First-principles data

Task: estimate the DFT (PBE) result for trigonal Hg2Zn6S7Se (space group P3m1).
Answer: mean electron effective mass 0.11 m_e

Task: estimate the rVV10 result for tetragonal Pb2ZnF6 (space group I4/mmm) (at 7.5 GPa).
Answer: mean electron effective mass 0.87 m_e

Q: What does GFN1-xTB (tight binding) give for tetragonal Si2C3 (space group I-4m2) (under uniaxial strain of +2.4% in the [001] direction)?
A: The mean electron effective mass is 0.54 m_e.

Q: What does DFT (PBE) give for rhombohedral Ge9Si5 (space group R3m) (remark: doubtful)?
A: The mean electron effective mass is 0.15 m_e.

Q: What does LAK give for monoclinic Y4AlGaN6 (space group Cm)?
A: The mean electron effective mass is 0.33 m_e.

Task: estimate the AM05 result for tetragonal Rb2HgF4 (space group I4/mmm).
Answer: mean electron effective mass 0.62 m_e

Task: estimate the DFT (PBEsol) result for monoclinic SrSnO2 (space group P21/m) ([001], [010] shear strain component = +2.25%).
Answer: mean electron effective mass 0.94 m_e

Q: What does MS2 give for a 2D sheet of GaTe (lattice fixed to that of GaSe)?
A: The mean electron effective mass is 0.27 m_e.

Task: estimate the r2SCAN meta-GGA result for rhombohedral SrSc2HfO6 (space group R32).
Answer: mean electron effective mass 0.56 m_e

Task: estimate the DFT-LDA result for cubic SrTiO3 (space group Pm-3m).
Answer: mean electron effective mass 0.55 m_e
In the lab, it shows an electron mass of 1.5 mₑ (a cyclotron mass, at a low temperature, by quantum oscillations, on electron-doped single crystals).

Task: estimate the GFN1-xTB (tight binding) result for hexagonal W3MoS8 (space group P-6m2) (+1.2% biaxial strain parallel to (0001)).
Answer: mean electron effective mass 0.83 m_e

Task: estimate the DFT (PBEsol) result for ScZnInO4 (space group R3m).
Answer: mean electron effective mass 0.26 m_e

Task: estimate the DFT (PBEsol) result for tetragonal Rb2HI (space group P4/mmm) (at 1 GPa) (remark: doubtful).
Answer: mean electron effective mass 0.44 m_e

Task: estimate the DFT-LDA result for monoclinic ZrTiO4 (space group Pc) ((010) plane strained biaxially by -3.6%, remaining dimensions unchanged) (remark: doubtful).
Answer: mean electron effective mass 1.90 m_e

Task: estimate the AM05 result for tetragonal TeSe2 (space group P43212) (-1% biaxial strain parallel to (110)).
Answer: mean electron effective mass 0.22 m_e

Q: What does DFT (PBE) give for Ge5SiN8 (space group Pm)?
A: The mean electron effective mass is 0.27 m_e.

Task: estimate the r2SCAN meta-GGA result for cubic Sr2PbZrO6 (space group Fm-3m) (at 2.5 GPa).
Answer: mean electron effective mass 0.38 m_e

Q: What does DFT (PBEsol) give for InAlO3 (space group R3m)?
A: The mean electron effective mass is 0.25 m_e.

Q: What does DFT (PBEsol) give for Pb2ZrTiO6 (space group Pmm2) (remark: doubtful)?
A: The mean electron effective mass is 1.01 m_e.

Task: estimate the revPBE result for cubic Rb4SnS4 (space group P-43m).
Answer: mean electron effective mass 0.45 m_e

Q: What does optB88-vdW give for monoclinic W3MoS2Se6 (space group Pm) (under uniaxial strain of +1.5% in the [010] direction) (remark: doubtful)?
A: The mean electron effective mass is 0.60 m_e.

Task: estimate the LDA (VWN) result for tetragonal AlBN2 (space group P-4m2) ((001) plane strained biaxially by -3.6%, remaining dimensions unchanged).
Answer: mean electron effective mass 0.50 m_e

Task: estimate the DFT (PBEsol) result for hexagonal In2GaAlO6 (space group P-6m2).
Answer: mean electron effective mass 0.23 m_e

Q: What does DFT (PBEsol) give for rhombohedral InBN2 (space group R3m) (at 5 GPa)?
A: The mean electron effective mass is 0.19 m_e.

Q: What does mBJ give for monoclinic Na2Zn2O3 (space group P21/c)?
A: The mean electron effective mass is 0.43 m_e.

Task: estimate the DFT (PBE) result for tetragonal Ba2GaTaO6 (space group P4/mmm) (remark: doubtful).
Answer: mean electron effective mass 0.44 m_e

Task: estimate the DFT-LDA result for Li2TaNbO6 (space group R3) (remark: doubtful).
Answer: mean electron effective mass 1.12 m_e

Q: What does PBE+D3(BJ) give for In5Ga3Se6S2 (space group P3m1) (-0.8% uniaxial strain along [0001])?
A: The mean electron effective mass is 0.09 m_e.

Q: What does DFT-LDA give for ZnSiN2 (space group R3m)?
A: The mean electron effective mass is 0.25 m_e.

Q: What does DFT (PBE) give for trigonal Ga2AlP2As (space group P3m1)?
A: The mean electron effective mass is 0.14 m_e.

Task: estimate the DFT (PBE) result for a 2D sheet of PtSe2.
Answer: mean electron effective mass 0.28 m_e

Task: estimate the DFT (PBE) result for Li2PbO3 (space group Cmc21).
Answer: mean electron effective mass 0.47 m_e